Calculations on Ag₂CoSiTe₄ [I-42m, tetragonal] (+0.8% (001) biaxial strain) with PBEsol yield a volume of 27.6 Å³ per atom.

As measured, InP (F-43m) at ambient pressure has a volume of 25.27 Å³/atom (diffraction). With PBEsol, we obtain for rock-salt InP (P = 1 GPa) a volume of 20.1 Å³ per atom.

Calculations on titanium niobium tin sulfide (TiNbSnS₆) [P-31c, trigonal] with rev-vdW-DF2 yield a volume of 20.9 Å³ per atom.

Calculations on the Pd-Au-Sn compound PdAuSn₆ [R-3, rhombohedral] with r2SCAN yield a volume of 24.9 Å³ per atom.

Calculations on the Ag-Ni compound Ag₇Ni₂ [Fmmm, orthorhombic] with SOGGA11 yield a volume of 16.8 Å³ per atom.

With HSE06, we obtain for Ca4Pt4Si3Ge [R3] a volume of 21.6 Å³ per atom.

With HSE06, we obtain for Hf₂TaC₂N [Imm2, orthorhombic] a volume of 11.7 Å³ per atom.

Calculations on zirconium nickel sulfide (Zr₂NiS₄) [Cm, monoclinic] (uniaxial strain ε = -3% along [010]) with r2SCAN yield a volume of 19.0 Å³ per atom.

As measured, unstrained ZnGeAs2 (I-42d) has a volume of 22.40 Å³/atom (diffraction). With MACE-MPA-0 (machine-learned potential), we obtain for chalcopyrite ZnGeAs₂ [I-42d, tetragonal] (uniaxial strain ε = +0.8% along [100]) a volume of 23.5 Å³ per atom.

Calculations on Sc₄Rh₈Zn₂AlGa [I4/mmm, tetragonal] with r2SCAN yield a volume of 14.8 Å³ per atom.

Calculations on AuAgCl6 [P312] (at 1 GPa) with HSE06 yield a volume of 23.9 Å³ per atom.

In experiments on SnO (P4/nmm) at ambient pressure, the volume is 17.48 Å³/atom (diffraction). With HSE06+D3, we obtain for tin oxide (SnO) [Cmce, orthorhombic] (P = 6 GPa) a volume of 15.4 Å³ per atom.

Calculations on Cd₂Zn₃Se₃Te₂ [R3m, rhombohedral] (P = 1 GPa) with r2SCAN yield a volume of 27.0 Å³ per atom.

With SCAN+rVV10, we obtain for the Nb-Cu compound NbCu₇ [Fm-3m, cubic] a volume of 12.4 Å³ per atom.

With HSE06, we obtain for cesium uranium oxide (Cs₂UO₄) [I4/mmm, tetragonal] a volume of 20.8 Å³ per atom.

In experiments on Na3N (Pm-3m), the volume is 26.37 Å³/atom (293 K, diffraction). Calculations on anti-ReO3-type Na₃N with PBEsol yield a volume of 25.9 Å³ per atom.

With PET-OMAD-S (machine-learned potential), we obtain for Nb2WSi3C6 [P3m1] a volume of 11.9 Å³ per atom.

With PET-OMat-S (machine-learned potential), we obtain for Sc4CPb2 [I4/mmm] a volume of 21.9 Å³ per atom.

As measured, unstrained KGdTe2 (R-3m) has a volume of 35.66 Å³/atom (diffraction). With SevenNet-0 (machine-learned potential), we obtain for potassium gadolinium telluride (KGdTe₂) [R-3m, rhombohedral] (uniaxial strain ε = +0.5% along [1-100]) a volume of 37.2 Å³ per atom.

In experiments on CO2 (Pa-3), the volume is 14.82 Å³/atom (150 K, diffraction). Calculations on CO₂ [P4₂/mnm, tetragonal] with PBEsol+D3 yield a volume of 14.2 Å³ per atom.

Calculations on C₁₀H₄F₂O₂Se [Pnma, orthorhombic] with HSE06+D3 yield a volume of 11.8 Å³ per atom.

Calculations on the Ti-Ni-Al compound TiNiAl₄ [F222, orthorhombic] with PBEsol yield a volume of 14.7 Å³ per atom.

Calculations on the In-Cu-Sn compound InCu₂Sn₄ [R-3m, rhombohedral] with PBEsol yield a volume of 22.5 Å³ per atom.

Calculations on ordered Sn₀.₅Ge₀.₅Pb₂ [P3m1, trigonal] with LDA yield a volume of 33.9 Å³ per atom.